Simulation summary

As₄P (Cm), Si_{As} (site 3 of 8), 1 in 24
functional: PBEsol+D3(BJ)
remark: doubtful: it includes the strain energy of another functional's geometry
substitution energy E_sub: 0.05 eV

ordered AlP₀.₇₅As₀.₂₅ (Cm), (010) face, 9.8 Å film
functional: PW91
electron affinity χ: 4.48 eV

ordered PbTe₀.₅Se₀.₅ (P4/mmm)
functional: MACE-MPA-0 (machine-learned potential)
remark: doubtful: the cell and its end members may not have kept one structure
ΔH_mix relative to PbSe (Fm3̄m) and PbTe (Fm3̄m): 35.94 meV/atom

tungsten (Im3̄m)
functional: r²SCAN
average volume per atom: 15.9 Å³/atom
measured: volume = 15.85 Å³/atom (diffraction)

BaTl₂ (P6₃/mmc), (101̄0) face, 9.1 Å film
functional: GGA-PBEsol
average nearest-neighbor distance: 3.292 Å
height difference between the highest and lowest nuclei in the film: 7.944 Å
shortest interatomic contact: 3.166 Å

YCl3 (C2/m), sheet, 2 layers
functional: vdW-DF-cx
energy of cleavage: 0.21 J/m2

hcp Pd (P63/mmc), (10-10) surface, 18.8 Å film
functional: r²SCAN
remark: doubtful: it includes the strain energy of another functional's geometry
surface energy σ: 1.55 J/m2
measured: Pd (fcc, Fm-3m): mean surface energy = 2.1 J/m²

In₂AlN₃ (P3m1), Hg_{Al}, 1 in 4
functional: GGA-PBE
remark: doubtful: it includes the strain energy of another functional's geometry
substitution energy E_sub: 5.21 eV